compound  space group  case  theory  remark  calculated electronic band gap [eV]  measured
ordered GaTe0.5Se0.5  P-6m2, no. 187  P-6m2 order with 30% unlike pairs  PBE+D4  -  0.15  GaTe0.5Se0.5 (alloy, monoclinic, C2/m): band gap = 1.8 eV (nanostructure, photoluminescence)
ordered WSe1.25Te0.75  P3m1, no. 156  -2.4% biaxial strain in the (0001) plane  GLLB-SC  -  1.03  -
ZnCd3Se2Te2  P3m1, no. 156  -3% uniaxial strain along [0001]  DFT (PBE)  -  0.20  -
Pb2SeTe  R-3m  +1% biaxial strain in the (0001) plane  DFT (PBEsol)  -  0.38  unstrained PbSe0.5Te0.5 (alloy, Fm-3m): band gap = 0.3 eV (300 K, optical gap)
trigonal Te  -  +1.2% uniaxial strain along [0001]  HSEsol  -  0.47  unstrained Te (P3121): band gap = 0.33 eV (298 K)
TiSnS3Se  P3m1  +2.4% biaxial strain in the (0001) plane, other dimensions held  LDA (VWN)  doubtful: the gap is so narrow that the bands may be crossed or inverted  0.02  -
NaHSn2O5  Cm, no. 8  -  SCAN  -  0.00  -
Na3SbS3  R3c  -  HSE06@PBE  -  3.28  -
perovskite CdVO3  Pnma  -  revTPSS  -  0.00  -
YNaF4  R-3m, no. 166  at 7.5 GPa  PBE0@PBE  -  10.37  -
InYO3  R32, no. 155  -  DFT-LDA  -  2.58  InYO3 (P63cm): band gap = 3.8 eV (powder, diffuse reflectance edge)
CuBiF4  R-3m  at 7.5 GPa  HSE03  -  2.26  -
ordered Ge0.25Si0.75O2  P3, no. 143  -1.5% biaxial strain in the (0001) plane, other dimensions held  r2SCAN meta-GGA  -  5.49  -
rutile HfO2  -  at 6 GPa  DFT (PBE)  -  3.98  HfO2 (phase not stated) at ambient pressure: band gap = 5.8 eV
FeMgCaH6  F-43m, no. 216  -  GW (G0W0 from PBE)  -  2.65  -
Sn2NaAsBr2  P-6m2, no. 187  -  PW91  -  0.00  -
γ-GaSe  R3m  -1% biaxial strain in the (0001) plane  PBE+D3(BJ)  -  1.03  unstrained GaSe (R3m): band gap = 2.0 eV
Al6NbTi  Cmmm, no. 65  -  WC  -  0.00  -
AlCuRu  F-43m, no. 216  -  WC  -  0.00  -
PbNi2Ru  Fm-3m, no. 225  -  DFT (PBE)  -  0.00  -
CsCl-type ScCu  -  -  WC  -  0.00  band gap = 0 eV (CsCl type, a metal, no gap)
2H-WSSe  P63mc  +2% biaxial strain in the (0001) plane  HSE06@PBE  -  1.22  WSSe (P3m1): optical gap = 1.84 eV (film, 1 layer, photoluminescence band centre)
Li3SbTe4  P-43m, no. 215  -  PBEsol0  -  2.09  -
ordered MoS0.5Se1.5  P-3m1, no. 164  +1.5% biaxial strain in the (0001) plane, other dimensions held  HSE06@PBE  -  1.00  -
AlIn5N6  Cm, no. 8  -  PBE0  -  1.63  -
ordered Ga0.75Al0.25N  P-43m, no. 215  -  RPBE  -  1.95  Ga0.75Al0.25N (alloy, amorphous): optical gap = 4.1 eV (film, from transmission cutoff near 300 nm, UV-visible transmission)
VSeTe  P-3m1, no. 164  -  DFT-LDA  -  0.00  -
ordered NiSi0.25Ge0.75  Pm, no. 6  -0.8% biaxial strain in the (100) plane  SCAN  -  0.00  -
wurtzite ZnSe  P63mc, no. 186  -  DFT (PBE)  -  1.27  band gap = 2.8 eV (wurtzite, 0 K, direct)
delafossite InAgO2  -  -  WC  -  0.24  optical gap = 2.1 eV (from a Tauc plot, at an unstated temperature, by diffuse reflectance, on a powder)
antiperovskite SnCa3O  Pm-3m, no. 221  -  revPBE+D3(BJ)  -  0.00  -
B2 AlNi  Pm-3m, no. 221  at 1.5 GPa  DFT-LDA  -  0.00  AlNi (CsCl structure, Pm-3m) at ambient pressure: band gap = 0 eV (metallic, no gap)